DFT results

At the r²SCAN+rVV10 level, PtTeTh (P4/nmm) shows a net moment of 0.00 μB/atom.
At the HSE06 level, FeNbO4 (Cc) shows a calculated least direct gap of 3.47 eV, a density of 5.31 g/cm³ and an energy above competing phases of 51 meV/atom. Experiment gives FeNbO4 (alloy, Pbcn) a band gap of 2.08 eV (photoelectrochemical spectral response).